Calculated properties

[r2SCAN+U] NiBa3O4 (space group I4/mmm, no. 139) (remark: the magnetic order is undecided): net spin moment = 0.25 μ_B/atom
[HSE06] TiAl3MgN5 (space group P3m1, no. 156): calculated VBM–CBM gap = 2.40 eV
[r2SCAN+rVV10] LuAsO3 (space group R-3): volumetric mass density = 6.42 g cm⁻³, cohesive energy per atom = 5.77 eV per atom
[PBE] Ta2Cr2La3O12 (space group P1, no. 1): maximum local magnetic moment = 2.11 μ_B, saturation magnetisation μ_0M_s = 0.24 T, Fermi-level spin polarization magnitude = 100 %, energy advantage of parallel spin alignment over the best alternative arrangement = 15 meV per magnetic atom
[PBE] K3BiO4 (space group P2/c): formation enthalpy = -1.28 eV per atom
[HSE06] NaHfON (space group R-3m): calculated smallest direct gap = 5.15 eV
[r2SCAN] VRaHO2 (space group Cmcm, no. 63), bands: r2scan: energy width W of the d bands nearest the Fermi level = 3.41 eV, dominant hopping parameter t for the frontier d bands = 0.783 eV, on-site energy spread within the frontier d manifold = 0.77 eV
[HSE06] Ba2Cu2Cd2S5 (space group C2/m): net spin moment = 0.00 μ_B/atom
[r2SCAN+U] MgMn2B2O6 (space group P21212, no. 18): volumetric mass density = 3.78 g cm⁻³, signed distance to the hull of all other phases (positive above) = 7 meV atom⁻¹
[r2SCAN+U] nickel chromite (NiCr2O4) (space group Imma, no. 74): V/N = 10.3 Å3/atom [expt.: NiCr2O4 (I41/amd): volume 10.22 Å³/atom (200 K, diffraction)]
[r2SCAN+U] CrGeO4H (space group Pm, no. 6): calculated smallest direct gap = 3.00 eV
[r2SCAN] KCoH3 (space group Pm-3m): formation enthalpy = -0.01 eV per atom
[r2SCAN] InLa2Ge2 (space group P4/mbm, no. 127): volumetric mass density = 6.73 g cm⁻³, signed distance to the hull of all other phases (positive above) = -42 meV atom⁻¹, cohesive energy per atom = 4.47 eV per atom, total DOS at the Fermi energy = 0.47 per eV per atom
[PBEsol+U+V (U and V by linear response)] Sn2MnF6 (space group P21/c, no. 14), element: Mn: largest magnetic moment on any atom calculated with PBEsol+U+V = 4.24 μ_B
[PBEsol] Fe4LuGd (space group R-3m, no. 166): f-electron excitation energy to the unoccupied bands in the Hubbard-I approximation = 6.8 eV
[r2SCAN] Ni3Al (space group I4/mmm): V/N = 11.0 Å3/atom
[PBE] tetragonal Ruddlesden-Popper Hf2Sr3O7, no spin: V/N = 15.0 Å3/atom
[r2SCAN+rVV10] MnNi2S2 (space group P-3m1, no. 164): volumetric mass density = 5.71 g cm⁻³, signed distance to the hull of all other phases (positive above) = 159 meV atom⁻¹, cohesive energy per atom = 4.39 eV per atom, total DOS at the Fermi energy = 0.54 per eV per atom
[r2SCAN+rVV10] Na2BeC2O6 (space group P-1, no. 2): shear modulus of elasticity = 17 GPa, Young modulus = 42 GPa
[r2SCAN] KB2H7 (space group Iba2, no. 45): net spin moment = 0.00 μ_B/atom
[r2SCAN] Be2Cs2O3 (space group P21/c, no. 14): volumetric mass density = 3.83 g cm⁻³, signed distance to the hull of all other phases (positive above) = 25 meV atom⁻¹, cohesive energy per atom = 4.75 eV per atom
[PBE] Co2Pd5Sn (space group P4/mmm): volumetric mass density = 10.66 g cm⁻³, signed distance to the hull of all other phases (positive above) = 68 meV atom⁻¹, cohesive energy per atom = 4.16 eV per atom, total DOS at the Fermi energy = 0.73 per eV per atom
[r2SCAN] VCrLiO3 (space group Imm2, no. 44): volumetric mass density = 4.88 g cm⁻³, signed distance to the hull of all other phases (positive above) = 53 meV atom⁻¹, cohesive energy per atom = 5.39 eV per atom, total DOS at the Fermi energy = 0.15 per eV per atom
[r2SCAN] FeLi5N3 (space group C2/m, no. 12): formation enthalpy = -0.52 eV per atom
[r2SCAN+rVV10] SrEuC2O6 (space group R-3, no. 148) (remark: the magnetic order is undecided): net spin moment = 0.70 μ_B/atom
[optB86b-vdW] SbSeI (space group Pnma): V/N = 31.7 Å3/atom [expt.: volume 31.15 Å³/atom (diffraction)]
[vdW-DF-cx] Tl3SeF (space group R3c): volumetric mass density = 8.60 g cm⁻³
[r2SCAN+rVV10] Th3In2I14 (space group C2, no. 5): volumetric mass density = 5.76 g cm⁻³, signed distance to the hull of all other phases (positive above) = 62 meV atom⁻¹, cohesive energy per atom = 3.50 eV per atom
[r2SCAN] FeTeSe (space group P213, no. 198): calculated VBM–CBM gap = 0.00 eV
[r2SCAN+D4] vanadium oxytrifluoride (VOF3) (space group Cmcm, no. 63): V/N = 11.6 Å3/atom [expt.: VOF3 (P21/c): volume 13.02 Å³/atom (183 K, diffraction)]
[r2SCAN+rVV10, from the Fermi surface] Ta6Ni2C3S6 (space group P-3m1, no. 164): mean plasma frequency = 1.72 eV
[HSE06] PbGeF6 (space group R-3, no. 148): calculated smallest direct gap = 6.96 eV, volumetric mass density = 4.71 g cm⁻³, signed distance to the hull of all other phases (positive above) = -61 meV atom⁻¹